Experimentally, BaTiSi3O9 (P-6c2) has a = 6.643, c = 9.757 Å (benitoite). Within HSE, benitoite (BaTiSi₃O₉) is found to have a unit-cell edge length a of 6.651 Å and a unit-cell edge length c of 9.786 Å.

As measured, LiAlSi2O6 (C2/c) has a = 5.22, b = 8.395, c = 9.099 Å (monoclinic pyroxene (alpha-spodumene), single crystal, 294 K, I2/a setting, single-crystal X-ray diffraction, on the paper's own axes). LiAlSi₂O₆ (C2/c, monoclinic) was studied in vdW-DF-cx, where its unit-cell edge length a equals 9.531 Å, its unit cell dimension b equals 8.406 Å, its unit-cell edge length c equals 5.242 Å and its β angle equals 110.23 degrees.